DFT-r2SCAN gives Co substituting for Pt (next to 4 Mg and 8 Pt) in MgPt6Bi (P4/mmm) (1 in 24) a substitution energy of 0.31 eV.
DFT-r2SCAN gives monoclinic W3NbTa2C6 (Cm, No. 8) an a of 5.962 Å, a unit-cell edge length b of 5.720 Å and a c lattice constant of 7.869 Å.
SevenNet-l3i5 (machine-learned potential) gives a Va(Cr)⁰ center in tetragonal Cr4ZnCuS8 (I-4m2, No. 119) (pure-element reservoirs, 28-atom supercell) a defect formation energy of 3.87 eV.
r2SCAN+D3(BJ) gives an As(S) center (site 1 of 4) in monoclinic SnW3S4Se4 (Pm, No. 6) (1 out of 8) an electronic DOS in a window of about ±0.4 eV centered on the Fermi energy of 0.332 states/eV per atom.
r2SCAN+rVV10 predicts that Ag substituting for Mn in MnGa2Se4 (I-4) (1 in 5) has a theoretical max. energy gap near EF of 1.619 eV and a theoretical HOMO-LUMO energy gap ΔEHL of 0.000 eV. Measurements on undoped MnGa2Se4 (defective chalcopyrite, I-4) find a band gap of 2.67 eV (single crystal, 0 K, temperature-dependent optical absorption).
v2-sregTM gives monoclinic Au2La3Si4(0 0 1) surface (C2/m, No. 12) (thickness t = 8.3 Å) a theoretical electronic band gap of 0.00 eV.
r2SCAN+SOC gives a Sn(In) center in orthorhombic BiIn2Pd8 (Cmmm, No. 65) (1 out of 6) an electronic DOS in a window of about ±0.4 eV centered on the Fermi energy of 0.364 states/eV per atom.
r2SCAN+rVV10 predicts that a Cl(Se) center in stannite SnCdAg2Se4 (1 out of 20) (remark: doubtful: it includes the strain energy of another functional's geometry) has a substitution energy of -0.18 eV.
DFT-r2SCAN gives As substituting for Te (site 1 of 2) in Cd5Se3Te2 (Cm) (1 in 6) a substitution energy of 1.49 eV.
DFT-r2SCAN predicts that the (110) surface of AcSCl (F-43m) (7.4 Å film) has a surface formation energy of 0.54 J/m^2.
HSEsol gives hexagonal Cu2CaGe (P63/mmc, No. 194) a theoretical electronic band gap of 0.00 eV.
DFT-r2SCAN predicts that orthorhombic HgBeS2 (Pmn21, No. 31) has a theoretical minimum direct band gap of 1.461 eV.
DFT-r2SCAN gives Ag3CuAl2 (P3m1) an a of 2.862 Å and a c lattice constant of 13.44 Å.
rVV10 predicts that a Ge(Ga) center (site 3 of 4) in orthorhombic ordered GaTe0.25Se0.75 (Pmn21, No. 31) (1 out of 16) (remark: doubtful: the moment doesn't fit the electron count, so bands are partly filled on this k-mesh) has a M_tot per cell of 0.555 Bohr magnetons and a max. atomic spin moment ms of 0.080 Bohr magnetons.
N12-SX gives a Te(S) center (site 2 of 3) in monoclinic Cd6Pb2S3Se5 (Cm, No. 8) (1 out of 6) a theoretical max. energy gap near EF of 1.034 eV and a theoretical HOMO-LUMO energy gap ΔEHL of 1.034 eV.
HISS+SOC predicts that tetragonal Mg2BaAs2(1 0 0) surface (I4/mmm, No. 139) (thickness t = 8.6 Å) has a theoretical electronic band gap of 1.08 eV.
BLYP gives trigonal Co2CdF6(10-11) surface (P-31m, No. 162) (thickness t = 13.2 Å) a magnetization M of 0.67 Bohr magnetons per atom.
r2SCAN+SOC gives a Ca(V) center in A15 V3Ge (Pm-3n, No. 223) (1 out of 24) an electronic DOS in a window of about ±0.4 eV centered on the Fermi energy of 1.044 states/eV per atom.
DFT-r2SCAN gives monoclinic Al8AuCu3Ca (C2/m, No. 12) a formation energy per atom of -0.31 eV atom⁻¹.
DFT-r2SCAN gives tetragonal Ni2PtTi2(1 0 0) surface (P4/mbm, No. 127) (thickness t = 13.4 Å) a theoretical electronic band gap of 0.00 eV.
DFT-PBEsol gives the (110) surface of Pt2Ni3 (I4/mmm) (5.7 Å film) a work function of 5.40 eV.
rVV10 gives a two-dimensional crystal of monoclinic Zr3Hf2S7Se3 (Cm, No. 8) (2L) a cleavage energy Ecl of 0.40 J/m^2.
DFT-HSE06 gives rhombohedral ordered Ga0.75Al0.25N(11-20) surface (R3m, No. 160) (thickness t = 4.7 Å) a theoretical minimum direct band gap of 2.479 eV. Measurements on Ga0.75Al0.25N (alloy, P63mc) find a band gap of 3.95 eV (film, 106 nm, 300 K, spectroscopic ellipsometry).
DFT-r2SCAN gives a Va(Sn)⁰ center in tetragonal SnSrS2F (P4/nmm, No. 129) (cell size N_atoms = 40) a maximum change in position of a host atom of 0.256 Å.
DFT-PBEsol predicts that a H(i)⁰ center in hexagonal Zn3STe2 (P63mc, No. 186) (cell size N_atoms = 36) (remark: doubtful: the moment doesn't fit the electron count, so bands are partly filled on this k-mesh) has a theoretical HOMO-LUMO energy gap ΔEHL of 0.000 eV.
DFT-r2SCAN predicts that cubic ReKCl6 (Fm-3m, No. 225) has a theoretical electronic band gap of 0.00 eV.
r2SCAN+D4 gives tetragonal ordered CuS0.5Te0.5 (I-42d, No. 122) an electronic DOS in a window of about ±0.2 eV centered on the Fermi energy of 0.677 states/eV per atom.
DFT-r2SCAN predicts that a Va(P)⁰ center (next to 2 B) in orthorhombic AlB2P2As (Cmc21, No. 36) (cell size N_atoms = 72) has a M_tot per cell of 1 Bohr magnetons and a max. atomic spin moment ms of 0.318 Bohr magnetons.
MACE-MPA-0 (machine-learned potential) gives a H(i)⁰ center in tetragonal Ga2Au2Ba (I4/mmm, No. 139) (pure-element reservoirs, 25-atom supercell) a defect formation energy of 0.00 eV.
HSE06+D3 gives a two-dimensional crystal of orthorhombic GaInS2Se (Cmc21, No. 36) (2L) a mean distance to the closest neighbouring atom of 2.351 Å, a thickness excluding van der Waals radii of 17.33 Å and a mean layer spacing of 9.942 Å.
vdW-DF3-opt2 gives triclinic AgP2F12 (P-1, No. 2) (remark: doubtful: the average over energy may be far from the value at the Fermi level itself, and can even change the other way) an electronic DOS in a window of about ±0.4 eV centered on the Fermi energy of 0.211 states/eV per atom.
SCAN gives a two-dimensional crystal of AlInS3 an ionization potential of 7.23 eV.